La3AlP (Pm-3m, cubic) | DFT-PBEsol | bulk modulus 52 GPa
InBP2 (R3m) | PET-OMAD-S (machine-learned potential) | bulk modulus 88 GPa
BaHgSe2 (R-3m, rhombohedral) | DFT-PBE | bulk modulus 21 GPa
Ca2AlTaO6 (P4/mmm) | SevenNet-l3i5+D3(BJ) (machine-learned potential) | bulk modulus 181 GPa
ordered LiTa0.5Nb0.5O3 (R-3, rhombohedral) | MACE-MPA-0+D3(BJ) (machine-learned potential) | bulk modulus 147 GPa
Ni6GaSn (P-6m2, hexagonal) | SevenNet-l3i5 (machine-learned potential) | bulk modulus 173 GPa
BaFe2ZrO6 (R3, rhombohedral) | PET-OMat-S (machine-learned potential) | bulk modulus 121 GPa
KMgNdHg (F-43m, cubic) | PET-OMat-S (machine-learned potential) | bulk modulus 26 GPa
NbVW2 (Cm, monoclinic) | SevenNet-l3i5 (machine-learned potential) | bulk modulus 248 GPa
TaZrCu (I4mm) | DFT-PBEsol | bulk modulus 149 GPa
L12 Ni3Ge | DFT-PBEsol | bulk modulus 221 GPa
α-trimagnesium diantimonide | DFT-PBEsol | bulk modulus 45 GPa; vs observed: bulk modulus 38 GPa (trigonal CaAl2Si2-type, 300 K, equation of state fit to powder XRD)
stishovite (SiO2) (P42/mnm) | DFT (r2SCAN) | bulk modulus 309 GPa; vs observed: bulk modulus 300 GPa (polycrystal, ultrasonic velocities and Archimedes density)
MoNbN2 (P3m1, trigonal) | MACE-MPA-0 (machine-learned potential) | bulk modulus 187 GPa
CoAl5 (R-3c) | DFT (LDA) | bulk modulus 125 GPa
fcc copper | DFT-PBE | bulk modulus 139 GPa; vs observed: bulk modulus 137.8 GPa